First-principles data

compound	symmetry	case	experimental value	theory	remark	result
Hf7Mo	I4/mmm	lattice fixed to that of Ta7Mo	-	r²SCAN	-	computed band gap 0.00 eV
Pt2CuZn	Cmmm	-	-	GGA-PBEsol	-	lowest optical phonon at the zone centre (negative if imaginary) 33.98 cm⁻¹
ordered Zn0.75Hg0.25Se	Cm	-	-	GGA-PBEsol	-	computed band gap 0.46 eV
ordered AlAs0.75Sb0.25	I2_12_12_1	-	-	GGA-PBEsol	doubtful	static dielectric constant 12.3
rock salt GaTe	-	under 6 GPa	-	optB88-vdW	-	density of states within about 0.2 eV of the Fermi level 0.376 states/eV per atom; mean Fermi velocity 11.94 10⁵ m/s
FePd2Zn	I4/mmm	FM configuration	-	rVV10	-	magnetic moment 0.87 μB/atom
ordered GaTe0.5S0.5	R3m	[1-100] axis strained uniaxially by -1%	-	HSE06+D3	-	lattice constant a 3.827 Å; lattice constant c 24.69 Å; density 4.729 g/cm³; mean distance to the nearest neighbour 2.459 Å; shortest distance from Ga to its first shell of neighbours 2.401 Å; longest distance from Ga to its first shell of neighbours 2.600 Å
MnPt7Si2	I4/mmm	[001] axis strained uniaxially by -3%	-	GGA-PBEsol	-	density of states within about 0.2 eV of the Fermi level 0.427 states/eV per atom; spin polarisation near the Fermi level 9.44 %; largest spin moment on one atom 3.742 μB; energy relative to the unstrained cell 8.709 meV/atom; uniaxial stress, positive in tension -6.149 GPa
C12Cl8N4S2	C2/m	at 3 GPa	-	PET-OMAD-S+D3(BJ) (machine-learned potential)	-	volume 13.9 Å³/atom
Au8Ag	I4/mmm	ε = +1% along [110], all other strain components zero	-	HISS	-	computed band gap 0.00 eV
CsTaCl3	P6_3/mmc	-	-	SCAN	doubtful: a missing or small moment may come from starting with too little spin, or none	density of states within about 0.2 eV of the Fermi level 0.328 states/eV per atom
CaCoS2O8	C2/m	[100] axis strained uniaxially by -0.5%	-	HSE	-	computed band gap 4.98 eV
AgAlTe2	Fdd2	-	AgAlTe2 (I-42d): volume 29.31 Å³/atom (diffraction)	MACE-MPA-0 (machine-learned potential)	-	volume 31.7 Å³/atom
CaMgAl2O5	Cm	-	-	sX-LDA	-	onset of strong absorption (10 per μm) 6.466 eV; reflectance at 589 nm 8.058 %; refractive index at 589 nm 1.793; extinction coefficient at 589 nm 0.000; refractive index at 193 nm 2.086; extinction coefficient at 193 nm 0.148
C7H7ClO4	P-1	under 0.5 GPa	C7H7ClO4 (P-1) at ambient pressure: volume 10.36 Å³/atom (120 K, diffraction)	PET-MAD-S 1.6+D3(BJ) (machine-learned potential)	-	volume 9.6 Å³/atom
KLiZn3O4	Cm	biaxially strained by +1% in the (001) plane	-	DFT-LDA	-	computed smallest direct gap 1.740 eV
TiInBr6	R-3	-	-	r²SCAN	-	volume 28.7 Å³/atom
RbVCl6	C2/m	-	-	GGA-PBEsol	-	lowest optical phonon at the zone centre (negative if imaginary) 39.92 cm⁻¹
HfZr3Pb2As2	P3m1	lattice fixed to that of HfZr3Sb2As2	-	r²SCAN+SOC	-	density of states within about 0.2 eV of the Fermi level 0.805 states/eV per atom
BeCuGaSe3	Cc	+1% (001) biaxial strain, out-of-plane dimension fixed	-	r²SCAN	-	electron effective mass 0.15 m_e
Hg4SSe2Te	R3m	biaxially strained by +1.5% in the (10-10) plane	-	SevenNet-0 (machine-learned potential)	-	energy relative to the unstrained cell 1.974 meV/atom; mean in-plane stress, positive in tension 0.679 GPa
CsICl6	R-3	-	-	DD-r²SCANH	-	computed band gap 4.35 eV
SnGe5Se3TeS2	Cm	-	-	HSE	-	computed band gap 0.26 eV
C2H6IP	Pbca	-	-	r²SCAN+D3(BJ)-ATM	doubtful	hole mass (harmonic mean over directions) 7.473 m_e